First-principles data

GGA-PBEsol run on CoPt2Pd2 in I4/mmm, at 15 GPa finished: lattice parameter along the a axis = 2.660 angstrom, unit-cell parameter c = 18.70 angstrom, density ρ = 16.61 g cm⁻³, mean nearest-neighbour distance = 2.595 angstrom, min. Co–1NN distance = 2.551 angstrom, maximum first-shell bond length around cobalt = 2.660 angstrom
r²SCAN+rVV10 run on NbSnPtTe6 in R3, -2% biaxial strain in the (0001) plane finished: lattice parameter along the a axis = 7.054 angstrom, unit-cell parameter c = 18.07 angstrom, density ρ = 7.497 g cm⁻³, mean nearest-neighbour distance = 2.741 angstrom, min. Nb–1NN distance = 2.768 angstrom, maximum first-shell bond length around niobium = 2.792 angstrom
r2SCAN meta-GGA run on Ga2AlB2As5 in Cm, +1% biaxial strain in the (010) plane finished: lattice parameter along the a axis = 19.95 angstrom, cell parameter along the b axis = 3.725 angstrom, unit-cell parameter c = 5.352 angstrom, density ρ = 4.874 g cm⁻³, mean nearest-neighbour distance = 2.229 angstrom, min. B–1NN distance = 2.109 angstrom
r2SCAN meta-GGA run on Cs2HgSe2 in C2/m finished: lattice parameter along the a axis = 16.18 angstrom, cell parameter along the b axis = 5.705 angstrom, unit-cell parameter c = 4.800 angstrom, density ρ = 4.689 g cm⁻³, mean nearest-neighbour distance = 2.952 angstrom, conventional unit-cell parameter β = 93.86 deg
GGA-PBEsol run on UFeS3 in Cmcm, +1.6% uniaxial strain along [001] finished: lattice parameter along the a axis = 3.620 angstrom, cell parameter along the b axis = 10.23 angstrom, unit-cell parameter c = 8.568 angstrom, density ρ = 8.167 g cm⁻³, mean nearest-neighbour distance = 2.372 angstrom, min. Fe–1NN distance = 2.277 angstrom
r2SCAN meta-GGA run on Sc2Cr2CSi2 in C2/m, +2% uniaxial strain along [001] finished: lattice parameter along the a axis = 10.38 angstrom, cell parameter along the b axis = 3.459 angstrom, unit-cell parameter c = 6.836 angstrom, density ρ = 4.340 g cm⁻³, mean nearest-neighbour distance = 2.157 angstrom, min. Cr–1NN distance = 1.879 angstrom
r2SCAN meta-GGA run on Rh3Zn2Sb in P-3m1, -0.8% uniaxial strain along [11-20] finished: lattice parameter along the a axis = 4.375 angstrom, unit-cell parameter c = 5.327 angstrom, density ρ = 10.66 g cm⁻³, mean nearest-neighbour distance = 2.594 angstrom, min. Sb–1NN distance = 2.648 angstrom, maximum first-shell bond length around antimony = 2.663 angstrom
r2SCAN meta-GGA run on Ga2GeO5 in Cmcm finished: lattice parameter along the a axis = 3.664 angstrom, cell parameter along the b axis = 9.784 angstrom, unit-cell parameter c = 9.606 angstrom, density ρ = 5.633 g cm⁻³, mean nearest-neighbour distance = 1.875 angstrom [lab value: Ga2GeO5 (Pnnm): density 4.98 g/cm³]
r2SCAN meta-GGA run on Ti2FeCoNi2GaAl in Pmm2 finished: lattice parameter along the a axis = 4.129 angstrom, cell parameter along the b axis = 4.133 angstrom, unit-cell parameter c = 5.849 angstrom, density ρ = 7.063 g cm⁻³, mean nearest-neighbour distance = 2.522 angstrom
r2SCAN meta-GGA run on Pt6GeSi2 in Fmmm finished: lattice parameter along the a axis = 5.599 angstrom, cell parameter along the b axis = 6.050 angstrom, unit-cell parameter c = 16.85 angstrom, density ρ = 15.12 g cm⁻³, mean nearest-neighbour distance = 2.484 angstrom
r2SCAN meta-GGA run on Cd7S5SeTe in R3m, at 3 GPa finished: lattice parameter along the a axis = 3.890 angstrom, unit-cell parameter c = 67.28 angstrom, density ρ = 6.520 g cm⁻³, mean nearest-neighbour distance = 2.731 angstrom, min. Cd–1NN distance = 2.699 angstrom, maximum first-shell bond length around cadmium = 2.957 angstrom
r2SCAN meta-GGA run on Y4RuNi3 in I4/mmm finished: lattice parameter along the a axis = 4.771 angstrom, unit-cell parameter c = 27.05 angstrom, density ρ = 6.826 g cm⁻³, mean nearest-neighbour distance = 2.915 angstrom
r²SCAN+rVV10 run on MoO3 in Cmcm finished: lattice parameter along the a axis = 3.749 angstrom, cell parameter along the b axis = 13.96 angstrom, unit-cell parameter c = 3.733 angstrom, density ρ = 4.893 g cm⁻³, mean nearest-neighbour distance = 1.793 angstrom, min. O–1NN distance = 1.669 angstrom [lab value: MoO3 (molybdite, Pnma): density 4.71 g/cm³ (299 K, X-ray density)]
r²SCAN+rVV10 run on RhTeCl in C2/m finished: lattice parameter along the a axis = 13.03 angstrom, cell parameter along the b axis = 3.667 angstrom, unit-cell parameter c = 6.661 angstrom, density ρ = 6.325 g cm⁻³, mean nearest-neighbour distance = 2.533 angstrom, conventional unit-cell parameter β = 118.6 deg [lab value: b = 3.64 Å (X-ray diffraction, on the paper's own axes)]
GGA-PBEsol run on Co3Ni3GeSi5 in Pmm2 finished: lattice parameter along the a axis = 2.864 angstrom, cell parameter along the b axis = 3.348 angstrom, unit-cell parameter c = 14.20 angstrom, density ρ = 6.905 g cm⁻³, mean nearest-neighbour distance = 2.329 angstrom, min. Ge–1NN distance = 2.353 angstrom
GGA-PBEsol run on Ti4CoCu in P4/mmm, +1% biaxial strain in the (110) plane finished: lattice parameter along the a axis = 2.927 angstrom, unit-cell parameter c = 10.12 angstrom, density ρ = 6.014 g cm⁻³, mean nearest-neighbour distance = 2.603 angstrom, min. Co–1NN distance = 2.536 angstrom, maximum first-shell bond length around cobalt = 2.570 angstrom